First-principles data

compound; symmetry; theory; remark; κL along a at 300 K (BTE, r2SCAN+U) [W/m·K]; lattice thermal conductivity along the b axis at 300 K (BTE, r2SCAN+U) [W/m·K]; c-axis lattice thermal conductivity at 300 K from the Boltzmann transport equation with r2SCAN+U [W/m·K]; maximum directional κL at 300 K from the r2SCAN+U phonon Boltzmann transport equation [W/m·K]; average κL at 300 K without isotope scattering (r2SCAN+U, phonon BTE) [W/m·K]; experiment
CoTi2O5; Cmcm; r²SCAN+U; without scattering by spins; 9.33; 8.62; 8.32; 9.33; 8.77; thermal conductivity 3.045 W/(m K) (polycrystal, 295 K, transient plane source)